compound; space group; system; lab value; theory; remark; result
VNb2N3; P-6m2; -; -; rSCAN; -; electronic DOS in a window of about ±0.4 eV centered on the Fermi energy 0.165 states/eV per atom
Sc6GaC2Bi; P4/mmm; +1% uniaxial strain along [001]; -; DFT (PBEsol); -; "electronic DOS in a window of about ±0.2 eV centered on the Fermi energy 0.504 states/eV per atom; E(ε) − E(0) 1.177 meV atom⁻¹; stress along the uniaxial loading direction (positive for tension) 2.167 GPa"
Cd4MgSe2Te3; I-4m2; -1.5% uniaxial strain along [110]; -; DFT (PBEsol); -; effective mass of electrons 0.07 m0
MoSSe; P-6m2; -1.5% biaxial strain in the (0001) plane; MoSSe (P3m1): optical gap 1.78 eV (film, 1 layer, 0 K, photoluminescence of the neutral exciton); DFT (r2SCAN); -; theoretical band-gap energy 0.90 eV
hafnium zirconate; P4/mmm; -; -; GW (G₀W₀@PBE); -; theoretical minimum direct energy gap 4.794 eV
AuAgSn2; P-3m1; -; -; DFT (PBE); -; "electronic DOS in a window of about ±0.2 eV centered on the Fermi energy 0.389 states/eV per atom; mean Fermi speed 9.955 10⁵ m/s"
Mo2Co; Fm-3m; -; -; LAK; -; "electronic DOS in a window of about ±0.2 eV centered on the Fermi energy 1.292 states/eV per atom; mean Fermi speed 3.164 10⁵ m/s"
MnCaF5; C2/c; -; MnCaF5 (P2/c): volume 14.28 Å³/atom (293 K, diffraction); PBE+U; -; volume per atom 15.1 Å^3/atom
Sn3PO4F3; R3; +1% biaxial strain in the (0001) plane; unstrained Sn3PO4F3 (R3): volume 17.34 Å³/atom (diffraction); DFT (PBE); -; volume per atom 19.2 Å^3/atom
tetragonal zirconium oxide sulfide; P4/nmm; +2% biaxial strain in the (001) plane; -; DFT (r2SCAN); -; theoretical band-gap energy 1.33 eV
PtRu; P-6m2; at 6 GPa; -; rev-vdW-DF2; -; volume per atom 14.4 Å^3/atom
Sn4S3Te5; Pm; on the lattice of W4S3Te5; -; rev-vdW-DF2; -; electronic DOS in a window of about ±0.4 eV centered on the Fermi energy 0.431 states/eV per atom
WO3; Pm-3m; -1.5% biaxial strain in the (001) plane; unstrained WO3 (P21/c): volume 13.22 Å³/atom (diffraction); DFT (PBE); -; volume per atom 13.6 Å^3/atom
AgNaO; I4/mmm; -1% uniaxial strain along [001]; -; PET-MAD-S 1.6 (machine-learned potential); -; "E(ε) − E(0) 0.437 meV atom⁻¹; stress along the uniaxial loading direction (positive for tension) -0.838 GPa"
Sc2YN3; Immm; -; -; DFT (PBE); -; volume per atom 12.6 Å^3/atom
SnGeSi6; P-42m; at 6 GPa; -; DFT (PBEsol); -; volumetric strain -6.248 %
Al3Y2Sc3N8; Cm; -1.6% biaxial strain in the (010) plane; -; DFT (r2SCAN); -; volume per atom 11.2 Å^3/atom
ReMoS4; -; 2D sheet; -; DFT (PBE); -; WF 4.50 eV
CaMg14Nb; P-6m2; -; -; WC; -; theoretical band-gap energy 0.00 eV
Re2S3Se; -; 2D sheet; -; DFT (PBE); -; electronic DOS in a window of about ±0.2 eV centered on the Fermi energy 0.283 states/eV per atom
GaInNSb; R3m; -0.8% uniaxial strain along [0001]; -; DFT (PBEsol); doubtful; "mean Fermi speed 4.103 10⁵ m/s; E(ε) − E(0) 0.331 meV atom⁻¹"
SiGe; P6_3/mmc; -; -; DFT (PBEsol); -; "polycrystalline P-wave velocity 5.060 km s⁻¹; transverse sound velocity vt of the polycrystalline aggregate 2.466 km s⁻¹; Debye temperature from elastic wave velocities 316.2 K"
Al6Pt2NiRu3; Cmmm; -; -; DFT (r2SCAN); -; E_f -0.92 eV/atom
TaTiC2; P4/mmm; -; -; DFT (r2SCAN); -; volume per atom 10.7 Å^3/atom
SnSi4C5; R3m; -; -; DFT (PBE); -; hole effective mass (harmonic mean over directions) 0.613 m0
Sn3SiGe4; P3m1; -1% biaxial strain in the (11-20) plane; -; DFT (PBE); -; theoretical band-gap energy 0.00 eV
zinc-blende ZnS; F-43m; -; formation enthalpy -206 kJ/mol (sphalerite, 298 K); DFT (r2SCAN); doubtful: it includes the strain energy of another functional's geometry; E_f -1.01 eV/atom
Zr3HfO8; Pmm2; +1.2% uniaxial strain along [001]; -; DFT (PBEsol); -; "maximum distance from O to its first-shell neighbors 2.625 Å; mean lateral strain ε_lat -0.127 %"
PbSi4CGe4; R3m; at 6 GPa; -; DFT (PBE); -; theoretical band-gap energy 0.00 eV
diamond-cubic germanium; Fd-3m; -; Knoop hardness 7.65 GPa, longitudinal speed of sound 5400 m/s (low frequency), transverse speed of sound 3.2 km/s (cubic), Debye temperature 374 K (compiled low-temperature limit); DFT (PBE); -; "Vickers hardness (empirical model) 6.759 GPa; polycrystalline P-wave velocity 4.859 km s⁻¹; transverse sound velocity vt of the polycrystalline aggregate 2.977 km s⁻¹; Debye temperature from elastic wave velocities 339.8 K"
PbZrBa2O6; P4/mmm; on the lattice of Ba2TiPbO6; -; DFT (PBE); doubtful; hole effective mass (harmonic mean over directions) 0.581 m0
NbTaLi2O6; R-3; -3.6% uniaxial strain along [0001], other dimensions held; -; rSCAN; -; hole effective mass (harmonic mean over directions) 0.780 m0